Computed values

1. V4CN [P-3m1]: SevenNet-l3i5 (machine-learned potential) softest optical mode frequency at q = 0 (negative if unstable) 74.14 cm-1
2. K3Au2Br [P4/mmm]: HSE12 calculated smallest direct gap 2.195 eV
3. MgCd3ZnTe5 [R3m, rhombohedral]: HSE06 hybrid DFT calculated energy gap 1.77 eV
4. YRh2Sn [I4/mmm]: HSE06 hybrid DFT V/N 17.8 A^3/atom
5. HfTi3S3Se5 [Pm, monoclinic]: vdW-DF3-opt1 formation energy from the elements -1.34 eV atom⁻¹
6. BeZn2SeTeS [Cm, monoclinic]: r2SCAN meta-GGA calculated smallest direct gap 1.953 eV
7. Cd3Zn2Te5 [I-4m2]: PBE0 calculated smallest direct gap 2.274 eV [observed: Zn0.40Cd0.60Te (alloy, F-43m): band gap = 1.84 eV (film, 4.5 K, exciton photoluminescence plus binding energy)]
8. lutetium borate [Pmmn, orthorhombic]: r2SCAN meta-GGA GH 44.98 GPa, Hill-averaged Young's modulus 122.9 GPa, ν (Hill average) 0.366, aggregate compressional wave velocity VP 5.666 km s⁻¹, polycrystalline shear wave velocity 2.606 km s⁻¹
9. TiMoRu [P4/nmm, tetragonal]: HSE06 hybrid DFT calculated energy gap 0.00 eV
10. CaIr2O6 [P-31m], on the lattice of BaIr2O6: GGA-PBEsol magnetic moment 0.22 μB per atom
11. Ga3NAs2 [I-4m2, tetragonal]: r2SCANh calculated energy gap 0.38 eV
12. Zn3AgCu2 [P4/mmm, tetragonal]: GGA-PBEsol softest optical mode frequency at q = 0 (negative if unstable) 80.84 cm-1, e-ph resistivity at 300 K (I ∥ ab) 4.617 μΩ-cm, phonon-limited electrical resistivity ρc at 300 K 5.876 μΩ-cm, EPC constant λ 0.327, mean free path of electrons at 300 K 17.08 nm
13. Y3CuZn3Si2 [P-62m, hexagonal]: r2SCAN meta-GGA intrinsic resistivity at 300 K 38.9 μΩ-cm
14. TiTaPtAl3 [Amm2]: r2SCAN+D3(BJ)-ATM formation energy from the elements -0.60 eV atom⁻¹
15. Na2TaBiO6 [Fm-3m, cubic]: GGA-PBEsol electron effective mass m* 0.27 m_e
16. YNiB2 [Amm2, orthorhombic], under 2 GPa: r2SCAN meta-GGA d_max from Y to its first coordination shell 3.124 angstrom, ΔV/V0 -1.473 %
17. GaAl2PAs2 [Immm, orthorhombic]: r2SCAN+SOC V/N 17.7 A^3/atom
18. Sr3Mg2Cu2As4 [P-3m1]: r2SCAN+SOC calculated energy gap 0.55 eV
19. NaCl-type cadmium selenide, biaxially strained by +2% in the (001) plane, cell otherwise fixed: GGA-PBEsol electronic density of states near the Fermi level (within about 0.2 eV) 0.317 states/eV per atom, average band velocity magnitude at EF 4.025 10⁵ m/s, energy difference ΔE with respect to the unstrained lattice 8.599 meV/atom, average in-plane normal stress (+ tensile, − compressive) 2.926 GPa
20. CsScMnCl6 [P312]: PBEsol+DMFT max. long-lived d moment (PM state) 4.875 Bohr magnetons, max. d-shell μ_inst 4.887 Bohr magnetons
21. HfTa2 [P-6m2, hexagonal]: r2SCAN meta-GGA electronic density of states near the Fermi level (within about 0.2 eV) 1.071 states/eV per atom, average band velocity magnitude at EF 3.766 10⁵ m/s, orientationally averaged unscreened plasma frequency 5.170 eV, intraband plasma frequency ωp (E ∥ ab) 5.372 eV, Drude ħω_p (c-axis component) 4.739 eV, direction-averaged ρλ 8.496 10⁻¹⁶ Ω m²
22. RaCd2P2 [P-3m1, trigonal]: r2SCAN meta-GGA orientationally averaged effective hole mass (harmonic average) 0.191 m_e
23. ordered Mg0.5Zn0.5La2 [P4/mmm, tetragonal]: GGA-PBEsol V/N 29.3 A^3/atom
24. ZnIn4N4S [R3m, rhombohedral], biaxial ε∥ = -1%, (0001) plane: r2SCAN meta-GGA softest optical mode frequency at q = 0 (negative if unstable) 42.44 cm-1
25. Cd2Zn2SeS3 [C2]: BEEF-vdW calculated smallest direct gap 1.242 eV
26. HfCoNiSi3 [R3m, rhombohedral], under 2 GPa: GGA-PBEsol electronic density of states near the Fermi level (within about 0.2 eV) 0.350 states/eV per atom
27. Na2TaNb5O16 [P1]: DFT-LDA (remark: doubtful: it includes the strain energy of another functional's geometry) formation energy from the elements -3.04 eV atom⁻¹
28. Li2CdI4 [P-42m, tetragonal]: HSE06 hybrid DFT calculated energy gap 3.66 eV
29. Mo2AlRh [Cmmm]: r2SCAN meta-GGA V/N 14.8 A^3/atom
30. TaMoS3Te [P3m1, trigonal], biaxial ε∥ = +1%, (0001) plane: OFR2 magnetic moment 0.13 μB per atom
31. MgScCuZn [F-43m, cubic]: PET-MAD-S 1.6 (machine-learned potential) GH 37.93 GPa, Hill-averaged Young's modulus 97.34 GPa, elastic stiffness constant C11 102.5 GPa, elastic stiffness constant C12 60.87 GPa, elastic stiffness constant C44 56.63 GPa, ν (Hill average) 0.283
32. Sn3SeTe2 [C2/c], on the lattice of Pb3SeTe2: GGA-PBEsol calculated energy gap 0.00 eV